{"formula": "TaNbMo2As4", "sg": "Pm", "case": "1/1 superlattice", "xc": "PET-MAD-S 1.6 (machine-learned potential)", "arithmetic mean of the Voigt and Reuss shear moduli [GPa]": 71.05, "aggregate Young's modulus Y (VRH) [GPa]": 182.3, "frequency of the highest optical mode at Γ in the computed cell [cm⁻¹]": 270.6}
{"formula": "Fe2Co3Ni3", "sg": "P-4m2", "xc": "PET-OMat-S (machine-learned potential)", "arithmetic mean of the Voigt and Reuss shear moduli [GPa]": 87.08, "aggregate Young's modulus Y (VRH) [GPa]": 224.1, "single-crystal elastic constant C11 [GPa]": 235.8, "single-crystal elastic constant C12 [GPa]": 135.7, "single-crystal elastic constant C13 [GPa]": 149.4, "single-crystal elastic constant C33 [GPa]": 237.7}
{"formula": "MnFeNi", "sg": "I4mm", "xc": "PET-OMat-S (machine-learned potential)", "arithmetic mean of the Voigt and Reuss shear moduli [GPa]": 59.18, "aggregate Young's modulus Y (VRH) [GPa]": 147.3, "single-crystal elastic constant C11 [GPa]": 218.3, "single-crystal elastic constant C12 [GPa]": -20.07, "single-crystal elastic constant C13 [GPa]": 86.95, "single-crystal elastic constant C33 [GPa]": 123.4, "measured": "MnFeNi (alloy, Fm-3m): shear modulus 76.1 GPa (293 K)"}
{"formula": "CrMoN2", "sg": "P-3m1", "xc": "MACE-MPA-0 (machine-learned potential)", "arithmetic mean of the Voigt and Reuss shear moduli [GPa]": 191.5, "aggregate Young's modulus Y (VRH) [GPa]": 497.1, "single-crystal elastic constant C11 [GPa]": 628.0, "single-crystal elastic constant C12 [GPa]": 268.3, "single-crystal elastic constant C13 [GPa]": 291.6, "single-crystal elastic constant C33 [GPa]": 755.2}
{"formula": "Cd4SSe2Te", "sg": "Pmmm", "xc": "MACE-MPA-0 (machine-learned potential)", "arithmetic mean of the Voigt and Reuss shear moduli [GPa]": 23.04, "aggregate Young's modulus Y (VRH) [GPa]": 60.19, "frequency of the highest optical mode at Γ in the computed cell [cm⁻¹]": 190.2, "νH": 0.307, "longitudinal wave velocity of the polycrystalline aggregate [km/s]": 3.547, "S-wave velocity of the polycrystalline material [km/s]": 1.873}
{"formula": "PtAg4", "sg": "R-3m", "xc": "EAM (force field)", "arithmetic mean of the Voigt and Reuss shear moduli [GPa]": 38.40, "aggregate Young's modulus Y (VRH) [GPa]": 104.3, "single-crystal elastic constant C11 [GPa]": 207.7, "single-crystal elastic constant C12 [GPa]": 108.6, "single-crystal elastic constant C13 [GPa]": 80.40, "single-crystal elastic constant C33 [GPa]": 162.6}
{"formula": "TiSnSe4", "sg": "P2221", "case": "2/2 superlattice", "xc": "SevenNet-l3i5 (machine-learned potential)", "arithmetic mean of the Voigt and Reuss shear moduli [GPa]": 3.69, "aggregate Young's modulus Y (VRH) [GPa]": 9.82, "νH": 0.329, "longitudinal wave velocity of the polycrystalline aggregate [km/s]": 1.891, "S-wave velocity of the polycrystalline material [km/s]": 0.954, "Debye temperature ΘD from the average sound velocity [K]": 99.37}
{"formula": "Ni2SnBi", "sg": "P-3m1", "case": "2/2 superlattice", "xc": "MACE-MPA-0 (machine-learned potential)", "arithmetic mean of the Voigt and Reuss shear moduli [GPa]": 42.88, "aggregate Young's modulus Y (VRH) [GPa]": 111.2, "νH": 0.296, "longitudinal wave velocity of the polycrystalline aggregate [km/s]": 3.876, "S-wave velocity of the polycrystalline material [km/s]": 2.086, "Debye temperature ΘD from the average sound velocity [K]": 261.0}
{"formula": "Co2Zn2O2TeSe", "sg": "P3m1", "case": "1/1 superlattice", "xc": "SevenNet-l3i5 (machine-learned potential)", "arithmetic mean of the Voigt and Reuss shear moduli [GPa]": 16.22, "aggregate Young's modulus Y (VRH) [GPa]": 45.47, "single-crystal elastic constant C11 [GPa]": 95.19, "single-crystal elastic constant C12 [GPa]": 68.66, "single-crystal elastic constant C13 [GPa]": 60.87, "single-crystal elastic constant C33 [GPa]": 125.0}
{"formula": "SrH2", "sg": "Fm-3m", "xc": "PET-OMat-S+D3(BJ) (machine-learned potential)", "arithmetic mean of the Voigt and Reuss shear moduli [GPa]": 28.57, "aggregate Young's modulus Y (VRH) [GPa]": 67.81, "single-crystal elastic constant C11 [GPa]": 73.98, "single-crystal elastic constant C12 [GPa]": 17.10, "single-crystal elastic constant C44 [GPa]": 28.66, "νH": 0.187}
{"formula": "WSiC2", "sg": "P63mc", "xc": "MACE-MPA-0 (machine-learned potential)", "arithmetic mean of the Voigt and Reuss shear moduli [GPa]": 99.12, "aggregate Young's modulus Y (VRH) [GPa]": 253.5, "single-crystal elastic constant C11 [GPa]": 331.2, "single-crystal elastic constant C12 [GPa]": 92.54, "single-crystal elastic constant C13 [GPa]": 128.6, "single-crystal elastic constant C33 [GPa]": 362.8}
{"formula": "TiRuRhCo", "sg": "Pmmm", "xc": "SevenNet-0 (machine-learned potential)", "arithmetic mean of the Voigt and Reuss shear moduli [GPa]": 41.77, "aggregate Young's modulus Y (VRH) [GPa]": 117.6, "frequency of the highest optical mode at Γ in the computed cell [cm⁻¹]": 222.6, "νH": 0.407, "longitudinal wave velocity of the polycrystalline aggregate [km/s]": 5.288, "S-wave velocity of the polycrystalline material [km/s]": 2.090}